Benchmark for C5H7N3S (P21/c)

Volume. Measurements give 10.14 Å³/atom (153 K, diffraction). Calculations give 9.68 Å³/atom with r²SCAN+rVV10.